Calculated properties

GGA-PBEsol run on IrCo₂Ni (P4/mmm, No. 123) (remark: not the ground state) finished: E_form = 0.1 eV per atom
PET-OMat-S (machine-learned potential) run on NbTiSi₄ (F222, No. 22) finished: E_form = -0.6 eV per atom
MACE-MPA-0 (machine-learned potential) run on Au₄SrP₂ (R3̄m, No. 166) finished: E_form = -0.2 eV per atom
GGA-PBE run on YSc₂AlN₄ (P1, No. 1), 58% unlike-species pairs, P1 ordering (remark: doubtful: it includes the strain energy of another functional's geometry) finished: E_form = -1.5 eV per atom
GGA-PBE run on Nb2AlC MAX phase (P63/mmc) finished: E_form = -0.6 eV per atom
GGA-PBEsol run on LiZnN (P2₁/c, No. 14) finished: E_form = -0.3 eV per atom [experimental value: LiZnN (F-43m): formation enthalpy -137 kJ/mol (powder, high-temperature oxide melt drop solution calorimetry)]
GGA-PBE run on BaRhAgIn₂ (I4mm, No. 107) (remark: doubtful: it includes the strain energy of another functional's geometry) finished: E_form = -0.3 eV per atom
PBE+U run on Mg₂Mn₉GaO₁₆ (R3m, No. 160) finished: E_form = -2.2 eV per atom